First-principles data

- (110)-oriented Cs2Li2SeS surface (space group #51): DFT (r2SCAN) ionisation energy I at the semilocal level 3.83 eV, electron affinity (semilocal DFT) 0.92 eV
- RbGaPo2 (space group #15): DFT (r2SCAN) net magnetic moment μ 0.00 Bohr magnetons per atom
- Sc8Co2Ru (space group C2/m), (010) surface, no spin: r²SCAN+rVV10 workfunction 3.46 eV
- (103)-oriented LaHf2Ir2 surface (space group #139): DFT (r2SCAN) surface energy γ 1.63 J/m²
- Zr5MnSi3 (space group #189): DFT (r2SCAN) modulus of elasticity in shear 63 GPa, Young's modulus E 161 GPa
- Ru3Be (space group #194): DFT (r2SCAN) volumetric mass density 10.33 g/cm3, energy above the convex hull of competing phases 270 meV/atom, cohesive energy of the solid 5.58 eV per atom, N(EF) 0.58 per eV per atom
- NbSe2 (space group P-62c): r²SCAN+rVV10 (remark: the magnetic order is undecided) largest atom-resolved magnetic moment 0.54 Bohr magnetons, magnetization 0.15 T, absolute DOS spin polarization at EF 68 %, energy of the lowest non-ferromagnetic order relative to the ferromagnetic state 0.0 meV per magnetic atom
- Pr2Co3Ge5 (space group #72): DFT (r2SCAN) (remark: 4f moments left out; the magnetic order is undecided) largest atom-resolved magnetic moment 1.13 Bohr magnetons, magnetization 0.06 T, absolute DOS spin polarization at EF 11 %, energy of the lowest non-ferromagnetic order relative to the ferromagnetic state 0.0 meV per magnetic atom [measured: saturation moment per atom 0.366 μB (single crystal, along c, 1.8 K, magnetization up to 7 T)]
- Pd8CuAg5Hg2 (space group #12): r²SCAN-L cell volume per atom 16.5 Å³/atom
- (001)-oriented Zr4VMoC2N2 surface (space group #51): DFT (r2SCAN) surface energy γ 1.31 J/m²
- NaCaP (space group #189): GW (G0W0@r²SCAN) theoretical band gap 2.59 eV
- KBaTeF (space group P4/nmm): r²SCAN+rVV10 net magnetic moment μ 0.00 Bohr magnetons per atom